Simulation summary

Q: What does MACE-MPA-0 (machine-learned potential) give for cubic Y3InO (Pm-3m, no. 221)?
A: The bulk modulus is 71 GPa.

Q: What does PET-OMAD-S (machine-learned potential) give for Ta2NbCN2 (P3m1)?
A: The bulk modulus is 296 GPa.

Task: estimate the MEAM (force field) result for tetragonal MnFeCo3Ni3 (P-4m2, no. 115).
Answer: bulk modulus 195 GPa

Task: estimate the DFT-PBEsol result for tetragonal Na2MgF4 (I4/mmm, no. 139).
Answer: bulk modulus 59 GPa

Task: estimate the DFT-PBEsol result for monoclinic Lu2Sn2O7 (C2/m, no. 12).
Answer: bulk modulus 117 GPa

Q: What does DFT-r2SCAN give for CsCl-type LaAg (Pm-3m, no. 221)?
A: The bulk modulus is 55 GPa.
Experiment gives it a bulk modulus of 48.9 GPa (270 K, from measured elastic constants).

Task: estimate the DFT-PBE result for NbN (Fm-3m).
Answer: bulk modulus 308 GPa
Experiment gives it a bulk modulus of 292 GPa (single crystal, from measured single-crystal elastic constants).

Q: What does MACE-MPA-0 (machine-learned potential) give for Li2ScTaRh4 (R-3m)?
A: The bulk modulus is 142 GPa.

Q: What does DFT-PBEsol give for Ga2AlSb3 (I-4m2)?
A: The bulk modulus is 52 GPa.

Task: estimate the DFT (LDA) result for rock-salt SnTe.
Answer: bulk modulus 49 GPa
Measurements on SnTe (Fm-3m) find a bulk modulus of 43.5 GPa (cubic, 300 K).

Task: estimate the Stillinger-Weber (force field) result for orthorhombic Zn3HgS2Se2 (Pmm2, no. 25).
Answer: bulk modulus 76 GPa

Task: estimate the SevenNet-0 (machine-learned potential) result for orthorhombic RuPtO4 (Cmmm, no. 65).
Answer: bulk modulus 256 GPa